First-principles data

We ran SCAN on SrAgO<sub>2</sub> (P4/mmm, No. 123) and found that its volume is 14.8 Å^3/atom. When Ge4C (R3m) is calculated with r²SCAN+SOC, the volume is 18.4 Å^3/atom. We ran DFT-r2SCAN on W<sub>2</sub>CSi (Imm2, No. 44) and found that its volume is 12.8 Å^3/atom. We ran DFT (LDA) on Li<sub>2</sub>SiSe<sub>3</sub> (Imm2, No. 44) and found that its volume is 21.6 Å^3/atom. When CaNiAuSi<sub>2</sub> (I-4m2, No. 119) is calculated with MS-B86bl, the volume is 17.1 Å^3/atom. When MgCu2In2S5 (Cm) (+3% biaxial strain in the (010) plane) is calculated with HSE03, the volume is 22.7 Å^3/atom. When ordered Mg<sub>0.5</sub>Hg<sub>0.5</sub>S (Cm, No. 8) is calculated with PBE0, the volume is 22.2 Å^3/atom. When cesium dichloroiodide (P6<sub>3</sub>/mmc, No. 194) is calculated with DFT-HSE06, the volume is 54.4 Å^3/atom. Experimentally, CsICl2 (R-3m) has a volume of 35.27 Å³/atom (diffraction).